DFT results

Compound, Space group, Case, Functional, Remark, Result, measured
KRbNaHoF6, P4/nmm, -, HSE06, -, theoretical E_gap 6.8 eV, -
BaBi2Se6, P-31m, -, PBEsol, -, formation energy from the elements -0.4 eV atom⁻¹, -
C6H16O4P2, P-1, P = 8 GPa, HSE06+D3, -, average volume per atom 7 Å3/atom, "C6H16O4P2 (P-1) at ambient pressure: volume 9.21 Å³/atom (294 K, diffraction)"
HfZr4MoSi4, P4/m, -, TPSS, -, DOS near EF (about ±0.2 eV) 0.490 states/eV per atom, -
GaScAl2N4, I-4m2, -, SCAN, -, CBM effective mass 0.32 m_e, -
Rh3CuAl4, Pmmm, -, PET-OMat-S (machine-learned potential), without LO-TO splitting, highest optical phonon frequency at Γ 335 cm^-1, -
Mn3Pt, Pm-3n, ↑↑↓, BLYP, doubtful: it includes the strain energy of another functional's geometry, relative total energy (ferromagnetic start = 0) -172.2 meV per Mn atom, -
Ag6ZnGa, P-6m2, P = 9 GPa, r2SCAN+D3(BJ), "doubtful: the k-mesh, or the interpolation on it, may be too coarse", DOS near EF (about ±0.2 eV) 0.263 states/eV per atom, -
C9H8INO2S, P-1, -, r2SCAN+D3(BJ), -, longest center-to-vertex distance in the H coordination polyhedron 1.092 Å, -
CaCuOS, P4/nmm, -, PBEsol+D3(BJ), -, formation energy from the elements -1.2 eV atom⁻¹, -
Hf2CoGe2, C2/m, P = 15 GPa, r2SCAN, -, theoretical E_gap 0.0 eV, -
Sr2Ti2Sb2OF2, I4/mmm, +1% equibiaxial strain in (001), SevenNet-0 (machine-learned potential), -, strain-induced change in total energy 2.001 meV per atom; mean in-plane normal stress in the tension-positive convention 1.604 GPa, -
Ni2SSe2, R-3m, -, rev-vdW-DF2, -, formation energy from the elements -0.3 eV atom⁻¹, -
Ti4Mo3, Cm, +1% equibiaxial strain in (010), HSE06, -, DOS near EF (about ±0.2 eV) 0.751 states/eV per atom; strain-induced change in total energy 2.970 meV per atom; mean in-plane normal stress in the tension-positive convention 2.880 GPa, -
CoPt2Cu2, P-3m1, -, AM05, doubtful: it includes the strain energy of another functional's geometry, formation energy from the elements 0.0 eV atom⁻¹, -
ZrTaRu2, P4/mmm, -, r2SCAN+D3(BJ)-ATM, -, average volume per atom 16 Å3/atom, -